First-principles data

## HfIn in Pm-3m
DFT-PBEsol results
volumetric mass density: 11.48 g/cm^3
average nearest-neighbor distance: 3.020 Å
a: 3.487 Å
average nearest-neighbor distance at the 8-coordinate In site: 3.020 Å

## Sc2SnTe4 in No. 119
DFT-r2SCAN results
volumetric mass density: 5.455 g/cm^3
average nearest-neighbor distance: 2.911 Å
a: 6.042 Å
cell length c: 11.99 Å
average nearest-neighbor distance at the 6-coordinate Sc site: 2.979 Å

## rock-salt gallium monoarsenide in No. 225
DFT-r2SCAN results
volumetric mass density: 6.347 g/cm^3
average nearest-neighbor distance: 2.665 Å
a: 5.329 Å
minimum nearest-neighbour distance for Ga: 2.665 Å
lab value: GaAs (F-43m): density = 5.32 g/cm³ (semi-insulating)

## PdNi3SiGe3 in Pm
DFT-r2SCAN results
volumetric mass density: 8.017 g/cm^3
average nearest-neighbor distance: 2.355 Å
a: 5.400 Å
cell length b: 3.438 Å
cell length c: 5.896 Å
β (conventional cell): 90.05 °

## PdIn in Pm-3m
DFT-PBE results
volumetric mass density: 10.21 g/cm^3
average nearest-neighbor distance: 2.859 Å
a: 3.301 Å
average nearest-neighbor distance at the 12-coordinate Pd site: 3.007 Å
lab value: a = 3.246 Å (CsCl type)

## CeLaB8C4 in No. 139
DFT (LDA) results
volumetric mass density: 5.464 g/cm^3
average nearest-neighbor distance: 1.744 Å
a: 5.835 Å
cell length c: 7.383 Å
average nearest-neighbor distance at the 24-coordinate Ce site: 2.924 Å

## Mg2PBr in No. 160
PBE+D3(BJ) results
volumetric mass density: 2.502 g/cm^3
average nearest-neighbor distance: 2.482 Å
a: 4.237 Å
cell length c: 20.43 Å
average nearest-neighbor distance at the 3-coordinate Br site: 2.733 Å

## Ba2O3 in No. 109
DFT-PBE results
volumetric mass density: 5.423 g/cm^3
average nearest-neighbor distance: 2.199 Å
a: 5.470 Å
cell length c: 13.21 Å
average distance from the O site to its first coordination shell: 2.469 Å

## Zn3S2Se in No. 44
DFT-PBEsol results
volumetric mass density: 4.646 g/cm^3
average nearest-neighbor distance: 2.337 Å
a: 3.852 Å
cell length b: 11.56 Å
cell length c: 5.446 Å
average nearest-neighbor distance at the 4-coordinate Zn site: 2.360 Å

## VCrLa2O6 in No. 148
DFT-PBEsol results
remark: not the ground state
volumetric mass density: 6.803 g/cm^3
average nearest-neighbor distance: 2.053 Å
a: 5.531 Å
cell length c: 13.18 Å
average nearest-neighbor distance at the 6-coordinate V site: 1.980 Å

## ordered Cd0.5Zn0.5In2O4 in No. 216, -0.75% uniaxial strain along [001]
DFT-r2SCAN results
volumetric mass density: 6.775 g/cm^3
average nearest-neighbor distance: 2.127 Å
shortest Cd–X distance (X in the first shell): 2.172 Å
maximum distance from Cd to its first-shell neighbors: 2.172 Å
strain averaged over the two transverse directions: 0.291 %

## ErNi2B2C in I4/mmm
DFT-PBEsol results
volumetric mass density: 8.422 g/cm^3
average nearest-neighbor distance: 1.840 Å
a: 3.489 Å
cell length c: 10.31 Å
average nearest-neighbor distance at the 4-coordinate Er site: 2.467 Å
lab value: a = 3.5 Å (298 K)

## TiTaS2Se2 in No. 187
PBE+D3(BJ) results
volumetric mass density: 6.270 g/cm^3
average nearest-neighbor distance: 2.510 Å
a: 3.361 Å
cell length c: 12.21 Å
average nearest-neighbor distance at the 6-coordinate Ti site: 2.539 Å

## ordered Ta0.75Nb0.25C in No. 221, +1.6% biaxial strain in the (001) plane
DFT-PBE results
volumetric mass density: 12.36 g/cm^3
average nearest-neighbor distance: 2.219 Å
shortest Ta–X distance (X in the first shell): 2.219 Å
maximum distance from Ta to its first-shell neighbors: 2.275 Å
ε_zz (z normal to the (001) plane): -0.903 %

## zinc-blende carborundum, -1.2% uniaxial strain along [001]
DFT (LDA) results
volumetric mass density: 3.304 g/cm^3
average nearest-neighbor distance: 1.871 Å
shortest Si–X distance (X in the first shell): 1.871 Å
maximum distance from Si to its first-shell neighbors: 1.871 Å
strain averaged over the two transverse directions: 0.323 %
lab value: unstrained SiC (3C, F-43m): density = 3.2 g/cm³ (300 K)

## Hf3ZrS8 in I-42m
DFT-PBEsol results
volumetric mass density: 6.135 g/cm^3
average nearest-neighbor distance: 2.498 Å
a: 6.146 Å
cell length c: 12.66 Å
average distance from the S site to its first coordination shell: 2.896 Å

## Cu3MgO4 in No. 215
DFT-PBE results
volumetric mass density: 4.885 g/cm^3
average nearest-neighbor distance: 1.973 Å
a: 4.560 Å
average nearest-neighbor distance at the 4-coordinate Cu site: 1.971 Å

## Nb3AsP2 in No. 8, Cm order with 50% unlike pairs
DFT-PBEsol results
volumetric mass density: 7.160 g/cm^3
average nearest-neighbor distance: 2.532 Å
a: 11.88 Å
cell length b: 3.356 Å
cell length c: 10.08 Å
β (conventional cell): 106.4 °

## B2 RuTa
DFT (LDA) results
volumetric mass density: 15.49 g/cm^3
average nearest-neighbor distance: 2.698 Å
a: 3.115 Å
average nearest-neighbor distance at the 8-coordinate Ta site: 2.698 Å
lab value: a = 3.187 Å (diffraction); RuTa (L1_0, P4/mmm): density = 14.83 g/cm³

## GaAlPBi in No. 25
DFT-PBE results
volumetric mass density: 5.277 g/cm^3
average nearest-neighbor distance: 2.523 Å
a: 4.189 Å
cell length b: 4.207 Å
cell length c: 6.011 Å
average nearest-neighbor distance at the 4-coordinate P site: 2.466 Å

## Hf5SiN8 in No. 82
DFT (LDA) results
volumetric mass density: 9.934 g/cm^3
average nearest-neighbor distance: 1.919 Å
a: 7.284 Å
cell length c: 6.506 Å
average nearest-neighbor distance at the 4-coordinate Hf site: 2.085 Å

## cadmium(II) selenide (CdSe) in No. 225
DFT-PBE results
volumetric mass density: 6.764 g/cm^3
average nearest-neighbor distance: 2.864 Å
a: 5.728 Å
average nearest-neighbor distance at the 6-coordinate Cd site: 2.864 Å
lab value: CdSe (P63mc): density = 5.74 g/cm³ (300 K)

## B2 AuY in Pm-3m
DFT-PBE results
volumetric mass density: 10.13 g/cm^3
average nearest-neighbor distance: 3.122 Å
a: 3.605 Å
average nearest-neighbor distance at the 8-coordinate Au site: 3.122 Å
lab value: a = 3.559 Å (diffraction)

## ordered SnS0.6Se0.4 in No. 166
DFT-PBEsol results
volumetric mass density: 5.699 g/cm^3
average nearest-neighbor distance: 2.904 Å
a: 4.121 Å
cell length c: 50.38 Å
average nearest-neighbor distance at the 6-coordinate Sn site: 2.913 Å

## Hf2VRh in I41/amd
DFT-PBEsol results
volumetric mass density: 12.47 g/cm^3
average nearest-neighbor distance: 2.754 Å
a: 6.549 Å
cell length c: 12.69 Å

## Co2NiSi6 in No. 164
DFT-r2SCAN results
volumetric mass density: 5.053 g/cm^3
average nearest-neighbor distance: 2.284 Å
a: 3.773 Å
cell length c: 9.199 Å
average nearest-neighbor distance at the 8-coordinate Ni site: 2.329 Å

## TaHfN2 in No. 187
DFT-PBEsol results
volumetric mass density: 14.51 g/cm^3
average nearest-neighbor distance: 2.228 Å
a: 2.984 Å
cell length c: 5.752 Å
average nearest-neighbor distance at the 6-coordinate Ta site: 2.212 Å

## WZrN2 in No. 166
DFT-PBE results
volumetric mass density: 11.36 g/cm^3
average nearest-neighbor distance: 2.214 Å
a: 3.184 Å
cell length c: 15.14 Å
average nearest-neighbor distance at the 6-coordinate W site: 2.199 Å

## Ge11Sn3 in No. 8
DFT-r2SCAN results
volumetric mass density: 5.412 g/cm^3
average nearest-neighbor distance: 2.497 Å
a: 13.76 Å
cell length b: 4.149 Å
cell length c: 12.48 Å
β (conventional cell): 95.79 °

## Pd2Ni3 in Immm, spins alternating (110) planes
DFT-PBE results
volumetric mass density: 10.09 g/cm^3
average nearest-neighbor distance: 2.502 Å

## hexagonal InNi2
DFT-PBE results
volumetric mass density: 9.077 g/cm^3
average nearest-neighbor distance: 2.539 Å
a: 4.319 Å
cell length c: 5.258 Å
average distance from the Ni site to its first coordination shell: 2.750 Å
lab value: a = 4.19, c = 5.16 Å (B8_2)

## MnNaP in No. 129
DFT-PBEsol results
volumetric mass density: 3.746 g/cm^3
average nearest-neighbor distance: 2.471 Å
a: 3.707 Å
cell length c: 7.024 Å
average nearest-neighbor distance at the 4-coordinate Mn site: 2.268 Å
lab value: MnNaP (Cu2Sb type, P4/nmm): density = 3.13 g/cm³ (measured density)